Simulation summary

LaCr4Se8 (space group R-3m, no. 166), spins alternating (10-10) planes | LAK | net moment: 0.01 μB/atom
SrCoPdO6 (space group P-31m), -2% uniaxial strain along [0001] | optPBE-vdW (remark: doubtful: a missing or small moment may come from starting with too little spin, or none) | net moment: 0.22 μB/atom
CoNiAl6 (space group R3m, no. 160) | DFT (r2SCAN) | net moment: 0.23 μB/atom
Zn2SbFe3O8 (space group R-3m, no. 166) | DFT (PBEsol) | net moment: 0.93 μB/atom
Zr2TaMn3 (space group P4/mmm) | DFT (r2SCAN) | net moment: 0.89 μB/atom
Mn2GeSe4 (space group I-42m, no. 121) | DFT (r2SCAN) (remark: doubtful: it relaxed to a cell whose proportions differ from the given one's by over 8%) | net moment: 0.00 μB/atom
U2Co3Si (space group P6_3/mmc, no. 194), +3.6% biaxial strain in the (0001) plane | DFT (PBEsol) | net moment: 0.17 μB/atom
Fe3Sn2 (space group R-3m, no. 166) | MS0 | net moment: 1.32 μB/atom; vs experiment: net moment = 1.18 μB/atom (roughly, at 5 K)
CoPt7Si2 (space group I4/mmm) | DFT (PBEsol) | net moment: 0.27 μB/atom
TiMo3S2Se4Te2 (space group P3m1, no. 156) | DFT-LDA | net moment: 0.00 μB/atom
FeAg3F7 (space group Cmmm, no. 65), +1.8% shear strain between [100] and [001] | LAK | net moment: 0.36 μB/atom
CaBi3Fe3TiO12 (space group R3, no. 146), on the lattice of SrBi3Fe3TiO12 | DFT (r2SCAN) | net moment: 0.75 μB/atom
Fe3GaN (space group Cmcm, no. 63), +0.5% biaxial strain in the (001) plane | DFT (r2SCAN) | net moment: 1.36 μB/atom
Mn2Ga2Si (space group P-3m1) | WC | net moment: 0.73 μB/atom
Ba2FeBiO6 (space group Fm-3m, no. 225) | DFT (PBEsol) (remark: not the ground state) | net moment: 0.30 μB/atom
CoAu5 (space group P4/mmm, no. 123) | OFR2 | net moment: 0.31 μB/atom
FeTa2O6 (space group P42/mnm) | DFT (r2SCAN) | net moment: 0.44 μB/atom
Ce5Zn3 (space group P6_3/mcm, no. 193), on the lattice of La5Zn3 | PBEsol+SOC | net moment: 0.67 μB/atom
TiTe3 (space group P4/mmm) | HSE12s | net moment: 0.40 μB/atom
FeNi9Cu2 (space group P4/mmm, no. 123), -2.4% uniaxial strain along [001] | mTASK | net moment: 0.78 μB/atom
CrNi2Sn (space group Pm-3m, no. 221) | DFT (PBEsol) (remark: not the ground state) | net moment: 0.60 μB/atom
FePtNi14 (space group Amm2, no. 38), -0.75% biaxial strain in the (100) plane | DFT (r2SCAN) | net moment: 0.88 μB/atom
Mg6MnAs2 (space group P-62c, no. 190) | DFT (r2SCAN) (remark: not the ground state) | net moment: 0.39 μB/atom
TiFe2Ga (space group Fm-3m), -1.5% biaxial strain in the (001) plane | DFT (PBEsol) | net moment: 0.22 μB/atom
MgNi2O3 (space group C2/m, no. 12) | vdW-DF-cx | net moment: 0.53 μB/atom
TiFe2In (space group P4/mmm), spins 90° spiral | DFT (r2SCAN) | net moment: 0.00 μB/atom
UPt2Sn (space group P6_3/mmc, no. 194), +2.4% biaxial strain in the (0001) plane | WC | net moment: 0.33 μB/atom
VFeCoGa (space group F-43m, no. 216) | DFT (PBEsol) | net moment: 0.24 μB/atom
KMn2Cl7 (space group Cmmm) | TM (remark: not the ground state) | net moment: 0.80 μB/atom
Mn3Pt7 (space group C2/m, no. 12), spins alternating (010) planes | DFT (PBEsol) | net moment: 0.00 μB/atom
CaCoS2O8 (space group C2/m) | DFT (PBEsol) | net moment: 0.25 μB/atom
Mn4VFeTi2N2 (space group I4/mmm, no. 139) | DFT (PBEsol) (remark: doubtful) | net moment: 0.13 μB/atom